Computed values

compound	space group	case	experiment	method	calculated smallest direct gap [eV]
2H-MoTe2	-	1.5 GPa	MoTe2 (P63/mmc): smallest direct gap = 1.06 eV (roughly, as the A exciton's energy, at an unstated temperature, by spectroscopic ellipsometry, on exfoliated multilayer flakes)	GW (G₀W₀@PBE)	1.316
tetragonal Sr2GaTaO6	No. 87	[001] axis strained uniaxially by -3%	-	HSE06@PBE	5.996
tetragonal AlPO4	No. 82	-	-	PBE0@PBE	8.330
M'-YTaO4	No. 13	-	YTaO4 (C2/c): band gap = 5.0 eV (transmittance)	HSE06@PBE	6.379
monoclinic ordered Ga0.2Al0.8As	No. 8	-3% uniaxial deformation along [001], cell otherwise fixed	-	PBE0@PBE	3.043
rhombohedral ordered Sn0.2Si0.8C	No. 160	+1.5% biaxial strain in (10-10), no Poisson relaxation	-	PBEsol	2.350
GeSi2	P3m1	-	-	PBEsol	1.168
K2ClBr	R-3m	+2.25% biaxial strain in the (0001) plane, other dimensions held	-	SCAN	5.158